15R-zinc sulfide was studied in PET-MAD-S 1.6 (machine-learned potential), where its atomic volume equals 19.6 Å³ per atom. In the lab, it shows a volume of 19.85 Å³/atom (15-layer polytype, diffraction).
Si2GeO6 (space group C2) (+2.4% (001) biaxial strain) was studied in vdW-DF-C09, where its electron effective mass equals 0.63 m₀.
Within GGA-PBEsol, InAlN2 (space group P3m1) (uniaxially strained by +1.5% along [0001]) is found to have an E_strained − E_unstrained of 2.110 meV per atom and a σ (uniaxial, tension positive) of 3.798 GPa.
Ge2SSe3 (space group C2) (uniaxially strained by -0.8% along [001]) was studied in GGA-PBE, where its static dielectric constant κ equals 10.0.